hcp Al (P6_3/mmc)
functional: r2SCAN meta-GGA
bare Drude plasma energy: 12.74 eV
lowest principal unscreened plasma frequency: 12.42 eV
lowest plasmon frequency: 16.06 eV
Q_LSP (−ε′/ε″) at 633 nm: 3.4
α_s (opaque sample): 7 %
visible light transmission (VLT) through a 10 nm film: 8 %
experiment: Al (Fm-3m): plasma energy = 12.3 eV (Drude fit to optical data)

Y8Al3Ge9 (C2/m)
functional: r2SCAN meta-GGA
⟨V_Bader⟩(Y): 16.6 Å³
⟨V_Bader⟩(Al): 17.2 Å³
⟨V_Bader⟩(Ge): 27.2 Å³